crystal  space group  case  lab value  theory  remark  result
TiGe  P6₃/mmc, #194  -  -  HISS  -  calculated band gap 0.00 eV
PNO₂F₆  Cmmm, #65  pressure: 2 GPa  -  HISS  -  calculated smallest direct gap 6.705 eV
AgLuMg₂  F4̄3m, #216  -  -  PBEsol  -  elastic constant C44 45.32 GPa; Drude plasma energy (mean over directions) 4.565 eV; resistivity times mean free path, ρλ (mean over directions) 14.34 10⁻¹⁶ Ω m²; Poisson's ratio (Hill average) 0.308; longitudinal speed of sound in a polycrystal 3.752 km/s; transverse speed of sound in a polycrystal 1.975 km/s
ordered Ba₀.₅Ca₀.₅Se  P6₃/mmc, #194  -  -  N12  without LO-TO splitting  top optical phonon 233 cm⁻¹
Cu₄NiZr  F4̄3m, #216  -  -  PET-OMat-S (machine-learned potential)  -  bulk modulus 140 GPa
AlAu₂Cd  P4/mmm, #123  -  -  HSE06  -  energy of formation -0.29 eV per atom
Ag2HfI6  R-3  -  -  r²SCAN+D3(BJ)  -  hole mass (harmonic mean over directions) 0.816 m_e
B1 ZnTe  -  -  ZnTe (F-43m): volume 28.08 Å³/atom (diffraction)  rVV10  -  volume 24.9 Å³ per atom
K2PdS2  Cmc21  -  -  HSEsol  -  calculated band gap 2.30 eV
ordered AlP₀.₈As₀.₂  Imm2, #44  -  -  PBEsol+D3(BJ)  -  energy of formation -0.48 eV per atom
AgSO₃  P2₁/m, #11  -  -  PBEsol  -  transverse speed of sound in a polycrystal 1.898 km/s; elastic Debye temperature 273.8 K
BeNa₂GeSe₃S  P1, #1  biaxially strained by +1.5% in the (001) plane  -  PBEsol  -  lowest optical phonon at the zone centre (negative if imaginary) 61.76 cm⁻¹; mean electronic relative permittivity 5.772; long-wavelength refractive index (mean over directions) 2.403
YBiO2I2  P4mm  +1% biaxial strain in the (001) plane  -  HSE06+D3(BJ)  -  calculated smallest direct gap 3.075 eV; energy relative to the unstrained cell 2.113 meV/atom; mean in-plane stress, positive in tension 1.462 GPa
MnBaSO  P2₁/m, #11  biaxially strained by +2% in the (010) plane  -  PBEsol+U  -  largest spin moment on one atom 4.412 μB
tetragonal rutile SnO₂  -  biaxially strained by -0.75% in the (100) plane  -  PBEsol  -  energy relative to the unstrained cell 1.202 meV/atom; mean in-plane stress, positive in tension -1.926 GPa
CdLiCsTe₂  I4̄m2, #119  -  -  r²SCAN  -  mean electron mass 0.21 electron masses
GaHg₂CuTe₃S  Cm, #8  -  -  r²SCAN  -  energy of formation -0.29 eV per atom
monoclinic Sc₂O₃  -  uniaxial strain ε = -1.5% along [001]  -  PET-OMAD-S (machine-learned potential)  -  energy relative to the unstrained cell 2.332 meV/atom; uniaxial stress, positive in tension -4.559 GPa
RhCa₂  I4/mmm, #139  -  -  PBEsol  -  bulk modulus 33 GPa
SiO₂  P2₁, #4  -  SiO2 (amorphous, fused silica): band gap 8.9 eV  HSE06  -  calculated band gap 7.37 eV
NaLi2BrI2  I4/mmm  at 3 GPa  -  DD-r²SCANH  -  calculated smallest direct gap 6.836 eV
D019 SnFe₃  P6₃/mmc, #194  biaxially strained by -1.2% in the (0001) plane  -  PBEsol+DMFT  -  largest lasting moment of a d shell in the paramagnet 1.846 μB; largest instantaneous moment of a d shell 2.356 μB; mass enhancement of the quasiparticles 4.949
GeSe₂  Pbcn, #60  -  GeSe2 (amorphous): optical gap 2.18 eV (298 K, Tauc gap)  PBEsol  -  calculated band gap 0.00 eV
Cu₂SiO₃  Cmc2₁, #36  biaxially strained by +0.8% in the (100) plane  -  PET-MAD-S 1.6+D3(BJ) (machine-learned potential)  -  energy relative to the unstrained cell 0.759 meV/atom; mean in-plane stress, positive in tension 1.807 GPa